DFT results

Calculations on BiZn2BF4 (I-4, no. 82) with HSE yield a formation energy of -1.9 eV/atom. With r2SCAN+U, we obtain for CeVO3 (cerium(III) vanadium(III) oxide) (P21/m, no. 11) a formation energy of -3.2 eV/atom. As measured, MoTe2 (P21/m) has a formation enthalpy of -84 kJ/mol, or -0.2902 eV/atom (powder, 298.15 K, quoted from O'Hare and Hope). With vdW-DF-cx, we obtain for 1T-molybdenum(IV) telluride a formation energy of -0.1 eV/atom. With r²SCAN, we obtain for Nb17V6Tc8O16 (I4/mmm) a formation energy of -1.6 eV/atom. With r²SCAN, we obtain for Ti3B4N (R-3m, no. 166) a formation energy of -1.3 eV/atom. Calculations on MgRu2Ir3 (P4/mmm) with r²SCAN yield a formation energy of -0.1 eV/atom. Calculations on AuHgCd (P3m1, no. 156) with r2SCAN+rVV10 yield a formation energy of 0.0 eV/atom. Calculations on Pt2ThS4 (I41/a, no. 88) with r2SCAN+D4 yield a formation energy of -1.2 eV/atom. Calculations on Ge3Te4 (P-3m1) (no spin) with r2SCAN+rVV10 yield a formation energy of 0.0 eV/atom. With r2SCAN+rVV10, we obtain for BeGaAsTe (Pmn21, no. 31) a formation energy of -0.4 eV/atom. With r²SCAN, we obtain for MgZr3O (Cmcm) a formation energy of -1.1 eV/atom. With r²SCAN, we obtain for Sn2Ge (P42/ncm, no. 138) a formation energy of 0.0 eV/atom. With GGA-PBEsol, we obtain for ZnTiN2 (zinc titanium nitride) (P3m1, no. 156) a formation energy of -0.9 eV/atom. Calculations on CdZn4S5 (R3m, no. 160) with r²SCAN yield a formation energy of -0.9 eV/atom. With r²SCAN, we obtain for Y3BiAl2O9 (P21/c, no. 14) a formation energy of -3.3 eV/atom. With r²SCAN, we obtain for AcTaO4 (I41/a, no. 88) a formation energy of -3.5 eV/atom.